- ordered Al0.75In0.25P (P-43m), -0.5% [001] uniaxial strain: PBEsol lowest optical phonon at the zone centre (negative if imaginary) 90.93 cm⁻¹
- ordered In0.75Ga0.25P (Pmm2): PBEsol lattice constant a 4.073 Å, lattice constant b 8.164 Å, lattice constant c 5.766 Å, density 4.660 g/cm³, mean distance to the nearest neighbour 2.452 Å, shortest distance from In to its first shell of neighbours 2.526 Å
- BaCaZr2O6 (Pm): SevenNet-l3i5 (machine-learned potential) (remark: without LO-TO splitting) top optical phonon 767 cm⁻¹
- InBTeF4 (F-43m): PBE (remark: doubtful) density of states within about 0.2 eV of the Fermi level 0.103 states/eV per atom
- Cd3Zn3S5Se (Pmm2), under 12 GPa: PBEsol volume 16 Å³ per atom
- In4Ga3BN8 (Pm): PBE mean electron mass 0.07 electron masses
- AgBiPCl (Pmn2_1), +0.75% [100] uniaxial strain: PBE+D3(BJ) energy relative to the unstrained cell 0.230 meV/atom, uniaxial stress, positive in tension 0.421 GPa
- Fe4Mn (R-3m), under 4.5 GPa: LDA net moment 0.0 μB per atom
- CdO (cadmium oxide) (Fm-3m), under 3 GPa: TPSS (remark: without LO-TO splitting) top optical phonon 279 cm⁻¹ [observed: CdO (rocksalt, Fm-3m) at ambient pressure: highest zone-centre phonon = 262 cm⁻¹ (infrared measurements)]
- GaAl2BN4 (P3m1): SCAN mean electron mass 0.31 electron masses
- ordered Mg0.25Zn0.75S (Pmm2), +2% (001) biaxial strain: HSE06@PBE calculated smallest direct gap 3.211 eV [observed: Mg0.25Zn0.75S (alloy, P63mc): band gap = 3.95 eV (film, 300 K, optical transmission)]
- Sr2NbSnO6 (P4/mmm): MACE-MPA-0 (machine-learned potential) shear modulus (Hill average) 70.49 GPa, Young's modulus (Hill average) 179.2 GPa, elastic constant C11 260.7 GPa, elastic constant C12 61.09 GPa, elastic constant C13 66.97 GPa, elastic constant C33 262.1 GPa
- TiMo (R-3m): PBEsol density of states within about 0.2 eV of the Fermi level 1.237 states/eV per atom, mean Fermi velocity 4.176 10⁵ m/s, energy relative to the Cmmm structure 267.9 meV/atom
- ordered Zr0.5Ti0.5Si (Pmmm), under 6 GPa: PBEsol lattice constant a 3.729 Å, lattice constant b 3.831 Å, lattice constant c 4.244 Å, density 5.347 g/cm³, mean distance to the nearest neighbour 2.673 Å, shortest distance from Zr to its first shell of neighbours 2.673 Å
- OsSe2 (osmium diselenide) (Pnnm), cell parameters taken from FeSe2: PBEsol calculated band gap 0.4 eV
- V6GeSi (Pm-3), -1% uniaxial strain along [001]: PBE calculated band gap 0.0 eV